We ran r2SCAN+SOC on N4 Nb1 Ta2 V1 in Pmm2, no. 25 and found that its theoretical band-gap energy is 0.0 eV.
Experimentally, HgS (F-43m) has an optical gap of 0.54 eV (film, absorption edge from transmission and reflection). When beta-mercury sulfide in F-43m, no. 216 is calculated with B3PW91, the theoretical band-gap energy is 0.0 eV.
When K1 Sc1 Se2 in P-3m1, no. 164 is calculated with QSGW, the theoretical band-gap energy is 3.3 eV.
When Nb1 Sc2 Zn1 in P4/mmm, no. 123 (-2.4% biaxial strain in the (100) plane) is calculated with HSE06, the theoretical band-gap energy is 0.0 eV.
When Br2 Cl3 I1 Na2 S1 in Fmm2, no. 42 is calculated with LDA (remark: doubtful: it relaxed to a cell whose proportions differ from the given one's by over 8%), the theoretical band-gap energy is 0.8 eV.
We ran rVV10 on Ca1 Se4 Sn3 in Pm-3m, no. 221 and found that its theoretical band-gap energy is 0.0 eV.
When Au2 P2 Se3 Te1 in P1, no. 1 is calculated with vdW-DF-cx, the theoretical band-gap energy is 0.0 eV.
We ran HSE06+D3(BJ) on TaNbPt2S6Se2 in Cm and found that its theoretical band-gap energy is 0.0 eV.
When WSe2 (P63/mmc) is measured, the band gap is 1.2 eV (n-type). When 2H-tungsten diselenide (+4.5% shear strain between [1-100] and [11-20]) is calculated with HSE06+D3, the theoretical band-gap energy is 1.5 eV.
We ran PBEsol+DMFT on Hf2NbInC in P4/mmm and found that its theoretical band-gap energy is 0.0 eV.
When Ge6 Pb3 Sn7 in Pm, no. 6 is calculated with LDA, the theoretical band-gap energy is 0.0 eV.
When Ag2 Br4 Pb1 in C2/m, no. 12 (-0.75% biaxial strain in the (010) plane) is calculated with HSE06 (remark: doubtful: the k-points may have missed a band edge, or a crossing of bands), the theoretical band-gap energy is 3.5 eV.